Computed values

SiGe in R-3m, #166, +1% uniaxial deformation along [11-20] by GFN1-xTB (tight binding) → lowest zone-center optical phonon frequency (negative if imaginary) 64.54 cm⁻¹
ZrTiN2Br2 in Pmm2, #25 by PET-OMAD-S+D3(BJ) (machine-learned potential) → isotropic shear modulus μ (Hill approximation) 34.43 GPa, E_VRH 84.21 GPa
In2SeS in Pm, #6, biaxially strained by +1.2% in the (001) plane by PBE+D3(BJ) → calculated Eg (direct) 0.271 eV
Mn8TlO13 in R-3, #148 by PBE+U → highest spin moment of any atom 4.040 μB
CuPt-ordered GaAlAs2 by PBE → lowest zone-center optical phonon frequency (negative if imaginary) 72.00 cm⁻¹
Hf2SSe3 in P3m1, #156 by HSE06@PBE → calculated bandgap 1.0 eV; vs measured: Hf2SSe3 (alloy, P-3m1): band gap = 1.35 eV (300 K, optical absorption edge)
naquite (iron monosilicide) by r²SCAN → V/N 11 Å^3/atom
Pb3HfSn2O9 in Cmmm, #65 by PBE (remark: doubtful) → mh* (harmonic average over directions) 1.852 mₑ